Calculated properties

Within r2SCAN+rVV10, GeSbS₃ (space group R3m, No. 160) is found to have a volume of 21.7 A^3/atom.

Within DFT-PBEsol, Ge4S2SeTe (space group R3m) is found to have a lowest optical-branch frequency at the BZ center (negative for an imaginary mode) of -98.64 cm^-1.

Al2Se2Te (space group I41md) was studied in rSCAN, where its theoretical Eg equals 2.88 eV.

Within hybrid DFT (HSE06), MoNb₇Al₄ (space group I4/mmm, No. 139) is found to have a volume of 16.8 A^3/atom.

Within DFT (r2SCAN), W2Nb (space group Cmcm) (+1.2% biaxial strain in the (100) plane) (remark: without LO-TO splitting) is found to have a highest phonon wavenumber at q = 0 (without LO–TO splitting) of 250 cm^-1.

ScSbSe (space group I4/mmm, No. 139) was studied in optB88-vdW, where its DOS within ~0.2 eV of EF equals 0.106 states/eV per atom.

SnBaF₆ (space group Fm3̄m, No. 225) (biaxial ε∥ = +1.6%, (001) plane) was studied in PBEsol+D3 (remark: without LO-TO splitting), where its highest phonon wavenumber at q = 0 (without LO–TO splitting) equals 563 cm^-1.

Ag₂Pt₃Pd₃ (space group P2/m, No. 10) was studied in PET-OMAD-S (machine-learned potential), where its volume equals 15.1 A^3/atom.

When unstrained CrSi2 (C40, P6222) is measured, the density is 4910 kg/m³. When unstrained CrSi2 (γ hP9, P6222) is measured, a = 4.42 Å. C40 CrSi₂ (space group P6₂22, No. 180) (biaxial ε∥ = -1%, (0001) plane) was studied in hybrid DFT (HSE06), where its cell parameter a equals 4.307 angstrom, its lattice parameter c equals 6.313 angstrom, its density ρ equals 5.314 g/cm3, its average nearest-neighbor distance ⟨dNN⟩ equals 2.443 angstrom, its d_min(Si–first shell) equals 2.442 angstrom and its longest Si–X distance (X = first-shell neighbor) equals 2.491 angstrom.

V₂ZrB₆ (space group P6/mmm, No. 191) (constrained to the NbV₂B₆ lattice) was studied in DFT (r2SCAN), where its theoretical Eg equals 0.00 eV.

FeCoScGe₂ (space group I4̄m2, No. 119) (biaxial ε∥ = -1.5%, (001) plane) was studied in hybrid DFT (HSE06), where its DOS within ~0.2 eV of EF equals 0.330 states/eV per atom, its energy difference ΔE with respect to the unstrained lattice equals 5.896 meV per atom and its mean in-plane stress σ∥ (positive = tensile) equals -4.279 GPa.

When Ag2O3 (Fdd2) is measured, a = 10.49, b = 12.869, c = 3.664 Å (diffraction, on the paper's own axes) and the density is 7.084 g/cm³. Ag₂O₃ (space group Fdd2, No. 43) was studied in hybrid DFT (HSE06), where its cell parameter a equals 10.43 angstrom, its cell parameter along the b axis equals 12.74 angstrom, its lattice parameter c equals 3.818 angstrom, its density ρ equals 6.901 g/cm3, its average nearest-neighbor distance ⟨dNN⟩ equals 1.958 angstrom and its d_min(Ag–first shell) equals 1.935 angstrom.

ordered Hg₀.₇₅Zn₀.₂₅S₀.₅Te₀.₅ (space group Pmm2, No. 25) (ε_biax = +2.4% in the (001) plane, all other strains zero) was studied in Stillinger-Weber (force field), where its energy difference ΔE with respect to the unstrained lattice equals 11.16 meV per atom and its mean in-plane stress σ∥ (positive = tensile) equals 2.577 GPa.

Au₂Fe₂La₃ (space group C2/m, No. 12) was studied in DFT (r2SCAN) (remark: doubtful: a missing or small moment may come from starting with too little spin, or none), where its DOS within ~0.4 eV of EF equals 0.896 states/eV per atom.

Experimentally, unstrained CdS (P63mc) has a band gap of 2.42 eV (bulk). Within DD-RSH-CAM, CdS (space group R3m) (+2.25% biaxial strain in the (0001) plane, other dimensions held) is found to have a theoretical lowest direct band-gap energy E_dir of 2.511 eV.

Within DFT (r2SCAN), FeHfS₂ (space group P3̄1m, No. 162) (remark: not the ground state) is found to have a density ρ of 7.594 g/cm3, an average nearest-neighbor distance ⟨dNN⟩ of 2.529 angstrom, a cell parameter a of 6.002 angstrom, a lattice parameter c of 6.276 angstrom, an average distance from Hf to its 6 nearest neighbors of 2.549 angstrom and an average distance from Fe to its 6 nearest neighbors of 2.536 angstrom.